{"formula": "HfTe3 (hafnium tritelluride)", "sg": "P2_1/m, No. 11", "xc": "r²SCAN+D4", "shear modulus G [GPa]": 17, "E-modulus [GPa]": 43}
{"formula": "Sr2V5O9", "sg": "P4/mmm, No. 123", "xc": "r2SCAN", "maximum atomic magnetic moment μ_max [μ_B]": 0.77, "μ_0M_s [T]": 0.01, "magnitude of the spin polarisation of the Fermi-level density of states [%]": 29}
{"formula": "ordered Hf0.8Zr0.2N", "sg": "I4/m, No. 87", "xc": "r2SCAN", "ΔHf [eV atom⁻¹]": -1.9}
{"formula": "ScFe4Al8", "sg": "I4/mmm, No. 139", "case": "(101) surface plane", "xc": "r2SCAN", "E_surf [J m-2]": 1.9}
{"formula": "Co5Ni7", "sg": "Cmmm", "case": "(010) surface", "xc": "r2SCAN", "work function Φ [eV]": 4.6}
{"formula": "La3O3Se", "sg": "C2/m, No. 12", "xc": "r2SCAN", "ΔHf [eV atom⁻¹]": -3.2}
{"formula": "Cu7AuGa8O16", "sg": "C2/m, No. 12", "xc": "r²SCANh", "average volume per atom [Å3/atom]": 11}
{"formula": "Ru2Be2Al", "sg": "P4/mbm, No. 127", "xc": "r2SCAN", "net magnetic moment μ [μB/atom]": 0.0}
{"formula": "Ca3Co2Sn7", "sg": "Cmmm", "xc": "r2SCAN", "remark": "the magnetic order is undecided", "maximum atomic magnetic moment μ_max [μ_B]": 0.71, "μ_0M_s [T]": 0.00, "magnitude of the spin polarisation of the Fermi-level density of states [%]": 0.00, "magnetic energy difference ΔE = E_other − EFM (lowest-energy other order) [meV per magnetic atom]": -4}
{"formula": "La4Pd3Sn", "sg": "Pmm2, No. 25", "case": "interstitial O (O_i)", "xc": "r2SCAN", "O binding energy (one added atom) [eV]": 5.20, "partial atomic volume of a single added O atom [Å³]": 4.9, "change in total magnetization of the cell upon insertion of one O atom [μ_B]": 0.00}
{"formula": "La5Al2", "sg": "C2/c, No. 15", "case": "(11-1) surface plane", "xc": "r2SCAN", "remark": "perhaps lowered by a distortion", "E_surf [J m-2]": 0.9}
{"formula": "PdCrTiO6", "sg": "P4_2nm, No. 102", "xc": "r²SCAN+U", "theoretical energy gap [eV]": 0.2}
{"formula": "Sc3AlO", "sg": "Pm-3m, No. 221", "case": "(111) surface plane", "xc": "r²SCAN+rVV10", "E_surf [J m-2]": 1.6}
{"formula": "Rb2LiTlCl6", "sg": "Fm-3m, No. 225", "xc": "r²SCAN+rVV10", "average volume per atom [Å3/atom]": 26}
{"formula": "Zr5CuBi3", "sg": "P63/mcm", "xc": "r2SCAN", "average volume per atom [Å3/atom]": 22, "experiment": "volume 22.81 Å³/atom (293 K, diffraction)"}
{"formula": "TiTe3 (titanium tritelluride)", "sg": "P2_1/m, No. 11", "case": "(100) surface plane", "xc": "r²SCAN+rVV10", "E_surf [J m-2]": 0.3}